Hf<sub>3</sub>TiCN<sub>3</sub> in #221 / OFR2 / volume per atom: 11.2 Å³ per atom
In3Ga2P4Sb in R3m / DFT-PBEsol / volume per atom: 24.9 Å³ per atom
CsTlBr<sub>2</sub> in #166 / r2SCAN+rVV10+SOC / volume per atom: 40.9 Å³ per atom
SnS<sub>2</sub> (tin disulfide) in #33 / PET-MAD-S 1.6 (machine-learned potential) / volume per atom: 27.9 Å³ per atom
RhSn in #194 / optB88-vdW / volume per atom: 20.0 Å³ per atom [expt.: RhSn (P213): volume 16.90 Å³/atom (diffraction)]
CsKCd<sub>2</sub>Cl<sub>4</sub>Br<sub>2</sub> in #139 / rev-vdW-DF2 / volume per atom: 30.5 Å³ per atom
ordered Sn<sub>0.5</sub>Si<sub>2.5</sub>P<sub>4</sub> in #6 / DFT-PBEsol (remark: doubtful: the cells may differ in a second way, such as a distortion that only some of them made, so their differences needn't come from the stated change) / volume per atom: 22.2 Å³ per atom
Y<sub>2</sub>Co<sub>3</sub>Al in #166 / vdW-DF-cx / volume per atom: 15.5 Å³ per atom
Zr<sub>3</sub>Cu<sub>2</sub>AuGa<sub>3</sub>Sn<sub>3</sub> in #2 / MACE-MPA-0 (machine-learned potential) / volume per atom: 18.6 Å³ per atom
YScSi<sub>2</sub> in #38 / DFT (r2SCAN) / volume per atom: 20.0 Å³ per atom
ordered HgS<sub>0.6</sub>Se<sub>0.4</sub> in #160 / Stillinger-Weber (force field) / volume per atom: 26.3 Å³ per atom
TiAg<sub>2</sub>Zn in #139 / revTPSS / volume per atom: 15.7 Å³ per atom